Calculated properties

## SnGeSi₄ (112̄0) surface [P3m1], d_slab = 8.1 Å, hydrogen termination
r²SCAN results
electron affinity: 3.38 eV

## molybdenum ditelluride [P2₁/m], free-standing 2D crystal, 2-layer
rev-vdW-DF2 results
work function: 4.66 eV
experiment: MoTe2 (1T' (monoclinic), P21/m): work function 4.5 eV (film, UPS)

## indium aluminum oxide (InAlO₃) [R3c], (112̄0)-oriented surface, 10.3 Å thick
PBEsol+D3 results
remark: doubtful: it includes the strain energy of another functional's geometry
surface energy: 1.80 J/m²

## Ag-Cu-Ni-Sn compound AgCuNiSn [F4̄3m], (110)-oriented surface, 6.5 Å thick
PBEsol results
mean distance to the nearest neighbour: 2.608 Å
distance between the film's outermost nuclei: 4.673 Å
shortest distance between two atoms: 2.539 Å

## Ga2AlN3 [Immm], (010) surface, 8.3 Å film
PBEsol results
surface energy: 1.19 J/m²

## zinc-blende boron phosphide (110) surface [F4̄3m], 8.0 Å thick
LAK results
remark: doubtful: it includes the strain energy of another functional's geometry
surface energy: 2.10 J/m²

## lead tin oxide (PbSnO₂) [P2₁/m], free-standing 2D crystal, 2-layer
HSE06@PBE results
calculated band gap: 2.01 eV

## nickel selenide [P4/nmm], free-standing 2D crystal, 3-layer
LDA results
density of states within about 0.2 eV of the Fermi level: 1.274 states/eV per atom

## germanium telluride, substitutional Ga on the Ge site in a sheet, x_Ga = 25%
r²SCAN results
remark: doubtful
work function: 4.29 eV

## W-Mo-Al compound WMoAl₁₀ [P312], neutral Al vacancy (site 4 of 5), 36 atoms per supercell
PBE results
remark: doubtful: the average over energy may be far from the value at the Fermi level itself, and can even change the other way
density of states within about 0.4 eV of the Fermi level: 0.291 states/eV per atom

## SiGeO₄ [Pnc2]
r²SCAN results
energy of formation: -2.32 eV per atom

## L10 NiFe [P4/mmm], neutral Fe vacancy, under -4.5% of biaxial strain in the (001) plane, 32-atom cell
PBEsol results
density of states within about 0.4 eV of the Fermi level: 0.972 states/eV per atom
spin polarisation near the Fermi level: -18.99 %
net spin moment of the cell: 44.84 μB
largest spin moment on one atom: 2.592 μB

## CoCuFe4O8 [F-43m]
MACE-MPA-0 (machine-learned potential) results
bulk modulus: 161 GPa

## S-phase MgCuAl₂ (001) surface, 3.6 Å thick
PBE+D3(BJ) results
density of states within about 0.2 eV of the Fermi level: 0.830 states/eV per atom

## indium(I) bromide [Cmcm], free-standing 2D crystal, 3-layer
rev-vdW-DF2 results
calculated smallest direct gap: 1.583 eV
experiment: bulk InBr (Cmcm): smallest direct gap 2.33 eV (2 K, polarised reflection)

## iron carbide [Pnma], substitutional Co on the Fe site (13-fold site), 1 out of 24
PBEsol results
lattice constant a: 4.931 Å
lattice constant b: 6.680 Å
lattice constant c: 4.373 Å
mean distance from the doped site to its 2 nearest neighbours: 1.946 Å
change in volume per atom: 0.041 %

## Ta-Nb compound Ta₅Nb [P2/m]
PET-OMAD-S (machine-learned potential) results
remark: without LO-TO splitting
top optical phonon: 166 cm⁻¹

## α-cristobalite SiO2 [P43212]
PBEsol results
volume: 14.7 Å³ per atom
experiment: volume 14.11 Å³/atom (10 K, diffraction)

## graphite (carbon) [P6₃/mmc], free-standing 2D crystal, 2-layer
r²SCAN+rVV10 results
remark: doubtful
work function: 4.30 eV
experiment: C (graphene, P63/mmc): work function 4.39 eV (monolayer, threshold X-PEEM)

## Ti₂CN (110) surface [P4/mmm], 6.4 Å thick
LDA results
remark: doubtful: it includes the strain energy of another functional's geometry
surface energy: 1.96 J/m²

## β-zirconium monosilicide [Cmcm]
PBE results
remark: doubtful
mean Fermi velocity: 4.863 10⁵ m/s

## delta′-dititanium nitride, neutral N vacancy, in the titanium-rich limit, using a cell of 30 atoms
MACE-MPA-0 (machine-learned potential) results
defect formation energy: 0.26 eV

## manganosite (manganese(II) oxide)
PW91 results
remark: not the ground state
density of states within about 0.2 eV of the Fermi level: 0.468 states/eV per atom
mean Fermi velocity: 3.606 10⁵ m/s
spin polarisation near the Fermi level: 41.28 %
largest spin moment on one atom: 4.212 μB
experiment: ordered moment 4.58 μB (for Mn)

## cobalt (001) surface [Fm3̄m], 15.6 Å thick
LDA results
calculated band gap: 0.00 eV
experiment: bulk Co (A1, Fm-3m): band gap 0 eV (metallic, no gap)

## indium gallium aluminum phosphide (InGaAlP₃) [Cm], neutral Ga vacancy, 36 atoms per supercell
PBE0 results
calculated widest gap near the Fermi level: 1.449 eV
calculated gap between filled and empty levels: 1.317 eV
largest spin moment on one atom: 0.274 μB

## In₄Al₄AsP₃Sb₄ [R3m]
r²SCAN results
remark: doubtful: it includes the strain energy of another functional's geometry
energy of mixing from InAlAsSb and InAlPSb in the R3m structure: 1.031 meV/atom

## Cd₂SeTe (112̄0) surface [P3m1], 4.4 Å thick
LDA results
electron affinity: 3.71 eV

## corundum-type gallium oxide (0001) surface, 4.5 Å thick
HSE06@PBE results
calculated band gap: 4.01 eV
experiment: bulk Ga2O3 (α, corundum, R-3c): band gap 5.1 eV

## CuPt-ordered InGaAs₂ (112̄0) surface [R3m], 6.2 Å thick
HSE06 results
electron affinity: 4.46 eV

## tantalum molybdenum selenide (TaMoSe₄) [Cm], free-standing 2D crystal, thickness 1 layer
optB88-vdW results
work function: 5.57 eV

## fcc gold, In on a lattice site, x_In = 3.7%
LDA results
lattice constant a: 4.053 Å
mean distance from the doped site to its 12 nearest neighbours: 2.870 Å
change in volume per atom: 0.618 %

## MoWS3Se [P3m1], neutral Se-on-Mo antisite (next to 6 S), 36-atom cell, from the pure elements
PBE+D3(BJ) results
defect formation energy: 5.86 eV